Simulation summary

## AgKBr2 (P-3m1, trigonal)
DFT (LDA) results
frequency of the lowest Γ-point optical mode (negative values denote imaginary frequencies): 78.14 cm^-1

## MoSeS (C2/m, monoclinic), -1% biaxial strain in the (100) plane
PBE+D3(BJ) results
longest center-to-vertex distance in the Mo coordination polyhedron: 2.526 Å
(100) out-of-plane strain: 0.394 %

## TaNbS4, sheet
revPBE results
E_vac − E_F: 5.9 eV

## rock-salt TaC (Fm-3m), -1.5% uniaxial strain along [111]
DFT-PBE results
mean atomic volume: 11 Å³ per atom
experimental value: unstrained TaC (Fm-3m): volume = 11.04 Å³/atom (diffraction)

## alpha-MnTe
DFT-PBE results
unit-cell edge length a: 4.087 Å
unit-cell edge length c: 6.405 Å
ρ_calc: 6.542 g/cc
⟨d_NN⟩: 2.852 Å
smallest first-neighbour distance of tellurium: 2.852 Å
longest center-to-vertex distance in the Te coordination polyhedron: 2.852 Å
experimental value: a = 4.132, c = 6.712 Å (NiAs type), density = 6.14 g/cm³ (α, NiAs type, from older lattice constants, X-ray lattice constants)

## OsMn2ScB4 (Cmcm, orthorhombic)
DFT-PBE results
mean atomic volume: 10 Å³ per atom

## TaO2F (P4/mmm, tetragonal), -3.6% uniaxial strain along [001]
PET-MAD-S 1.6 (machine-learned potential) results
ΔE vs. the undeformed cell: 23.52 meV atom⁻¹
σ_uniaxial (tensile > 0): -14.88 GPa

## B2 TiOs (Pm-3m)
DFT-PBEsol results
remark: without LO-TO splitting
highest Γ-point phonon frequency: 234 cm^-1

## B1 LiCl, at 3 GPa
mBJ results
remark: doubtful
m_h* (harmonic average over directions): 1.305 mₑ

## InTe (P63/mmc), -2.4% biaxial strain in the (0001) plane
r²SCAN+rVV10 results
computed bandgap energy: 0.6 eV
experimental value: InTe (P63/mmc): band gap = 2.1 eV (film, 1 layer, scanning tunnelling spectroscopy)

## In2ZnNi (P-3m1, trigonal)
PET-OMat-S (machine-learned potential) results
remark: without LO-TO splitting
highest Γ-point phonon frequency: 246 cm^-1

## CaZnO2 (R-3m)
DFT-PBEsol results
mean atomic volume: 11 Å³ per atom

## Ir2Si (P63/mmc, hexagonal)
DFT-PBE results
mean atomic volume: 14 Å³ per atom

## CaMnC2O6 (R-3), on the lattice of CaMgC2O6
DFT-r2SCAN results
remark: doubtful
m_h* (harmonic average over directions): 3.432 mₑ

## ZnGeO3 (C2/c), +3.6% uniaxial strain along [001]
DFT-PBE results
remark: doubtful
m_h* (harmonic average over directions): 2.043 mₑ

## TaK2SbO6 (P4/mmm, tetragonal)
DFT (LDA) results
computed bandgap energy: 0.3 eV